r²SCAN+rVV10 predicts that the (010) facet of BaHOBr (#62) (t_film = 6.5 Å) has a calculated E_gap of 4.77 eV.
PBEsol+DMFT gives FeRh3Al2 (#123) a largest persistent d-electron local moment in the paramagnet of 2.960 μ_B and a maximum equal-time d-shell moment of 3.087 μ_B.
When bulk Ru (P63/mmc) is measured, the band gap is 0 eV (a metal, no gap). hybrid DFT (HSE06) predicts that the (10-11) facet of hcp ruthenium metal (#194) (t_film = 8.2 Å) has a calculated E_gap of 0.00 eV.
hybrid DFT (HSE06) gives LaYGe3 (Cmcm) (remark: doubtful: it includes the strain energy of another functional's geometry) a heat of formation of -0.82 eV atom⁻¹.
DFT (r2SCAN) gives Cd10SSe5Te4 (#1) a lattice parameter a of 4.445 Å, a lattice parameter b of 7.683 Å and a lattice parameter c of 18.30 Å.
DFT (r2SCAN) predicts that the (100) surface of CaPtH4 (Immm) (9.6 Å film) has a surface energy σ of 0.64 J/m².
DFT (r2SCAN) gives VSi2O6 (#15) a calculated E_gap of 0.53 eV.
hybrid DFT (HSE06) predicts that an iron-on-silicon substitution in orthorhombic zinc silicon nitride (#33) (Fe doping level: 12.5%) has a calculated maximum gap around the Fermi energy of 1.970 eV, a calculated HOMO-LUMO energy gap ΔE_HL of 0.908 eV, a net spin magnetic moment per cell of 4 μ_B and a highest spin moment of any atom of 3.511 μ_B.
r²SCAN+rVV10+SOC gives the (100) facet of LaCuAuGe2 (#119) (t_film = 8.5 Å) a work function Φ of 4.01 eV.
hybrid DFT (HSE06) gives Ag2AuVSe4 (#111) a hole conductivity effective mass (directional harmonic mean) of 0.542 mₑ.
PET-MAD-S 1.6 (machine-learned potential) predicts that the (110) facet of RhPtPd2Ga2 (#26) (t_film = 10.8 Å) has a surface energy σ of 1.87 J/m².
MS-B86bl gives Bi3Te2Se2 (C2/m) (remark: doubtful: it includes the strain energy of another functional's geometry) a heat of formation of -0.19 eV atom⁻¹.
WC predicts that the (001) surface of BaIrIn2 (Cmcm) (16.1 Å film) has a density of states within about 0.2 eV of the Fermi energy of 0.549 states/eV per atom.
DFT (r2SCAN) predicts that a zirconium-on-lutetium substitution (site 3 of 4) in Sr3Lu4O9 (#146) (1 of 8 replaced) has a net spin magnetic moment per cell of 1 μ_B and a highest spin moment of any atom of 0.063 μ_B.
SevenNet-l3i5 (machine-learned potential) predicts that Cd2Zn8Se7STe2 (C2) has a max. Γ phonon freq. (computed cell) of 269.0 cm⁻¹ and a mixing enthalpy with respect to Imm2 CdZn4Se4Te and Imm2 CdZn4S4Te of 2.397 meV/atom.
PBEsol+DMFT gives TiPtS3Se (#8) a largest persistent d-electron local moment in the paramagnet of 0.000 μ_B and a maximum equal-time d-shell moment of 1.462 μ_B.
DFT (r2SCAN) gives the (001) facet of In2VO5 (#63) (t_film = 5.1 Å) a surface energy σ of 1.30 J/m².
r²SCAN+D3(BJ) gives neutral interstitial nitrogen in Y2Sc5GaN8 (#21) (32-atom supercell) a net spin magnetic moment per cell of 1 μ_B.
In experiments on undoped CdSe (sphalerite, F-43m), the band gap is 1.7 eV (300 K, direct). hybrid DFT (HSE06) gives a beryllium-on-cadmium substitution in zinc-blende cadmium selenide (1 of 16 replaced) a calculated maximum gap around the Fermi energy of 1.587 eV and a calculated HOMO-LUMO energy gap ΔE_HL of 1.587 eV.
r²SCAN+SOC gives the (110) surface of MnRhTe (F-43m) (6.4 Å film) a calculated E_gap of 0.00 eV.
DFT (PBEsol) gives the (010) facet of CaAg3Ga3 (#11) (t_film = 6.5 Å) a work function Φ of 3.91 eV.
OFR2 predicts that LaSc2NO2 (#164) has a density of states within about 0.4 eV of the Fermi energy of 0.243 states/eV per atom.
rVV10 gives a neutral sulfur vacancy (4-fold site) in CoVS3 (#11) (30-atom host supercell, chemical potentials taken from the elemental phases) (remark: doubtful) a formation enthalpy of 2.03 eV.
N12 predicts that Rh14CuAl (#123) has a density of states within about 0.4 eV of the Fermi energy of 1.356 states/eV per atom.